DFT results

Crystal	Space group	System	Theory	Remark	Result	measured
L12 NbRu$_{3}$	-	(111) surface plane, 11.2 Å thick	DFT (PBEsol)	-	workfunction 4.8 eV	-
CuLiSb$_{6}$Zr$_{4}$	I-42m	-	PET-OMAD-S (machine-learned potential)	-	bulk modulus 89 GPa	-
Al3P2As	Imm2	(010) surface, 11.8 Å film	DFT (PBE)	-	mean nearest-neighbour (NN) spacing 2.378 Å; film thickness t from the outermost nuclear positions 10.25 Å; shortest interatomic distance 2.345 Å	-
PbSnTe2	R-3m	(11-20) surface, 4.5 Å film	DFT (PBEsol)	-	surface formation energy 0.3 J/m2	-
C15 HfNi2	Fd-3m	Au substituting for Ni, 1 in 16	DFT (PBE)	-	substitution energy E$_{sub}$ 0.5 eV	-
rock-salt lead telluride	Fm-3m	(001) surface plane, 12.9 Å thick	SCAN	-	conduction band minimum below the vacuum level 3.5 eV	PbTe (Fm-3m): electron affinity 4.6 eV (photoemission)
SiGe3	Cm	-	GFN1-xTB (tight binding)	-	alloy formation energy referenced to the C2/m phases of silicon and germanium -41.74 meV/atom	-
Cs$_{2}$SnCl$_{6}$ (cesium hexachlorostannate)	Fm-3m	-	DFT (PBEsol)	-	theoretical widest band gap in the vicinity of the Fermi level 2.593 eV; theoretical electronic gap between occupied and empty levels 2.369 eV	band gap 3.9 eV (vacancy-ordered double perovskite)
HfTiSe4	P-3m1	Br substituting for Se (next to 3 Ti), 1 in 16	PBE+D3(BJ)	doubtful: the average over energy may be far from the value at the Fermi level itself, and can even change the other way	density of electronic states g(E) within roughly 0.4 eV on either side of the Fermi level 0.299 states/eV per atom	-
Al$_{6}$As$_{5}$In$_{2}$N$_{3}$	Pm	-	HSE06 hybrid DFT	doubtful: the step to a band edge, which was taken from another method's bands, may not hold here	theoretical band gap 0.0 eV	-
RbKTiCl6	F-43m	V substituting for Ti, 1 in 4	SevenNet-0 (machine-learned potential)	-	substitution energy E$_{sub}$ 2.2 eV	-
MoP (molybdenum phosphide)	P6$_{3}$/mmc	neutral vacant molybdenum site (site 1 of 2), 32-atom supercell	LAK	-	density of electronic states g(E) within roughly 0.4 eV on either side of the Fermi level 0.382 states/eV per atom	-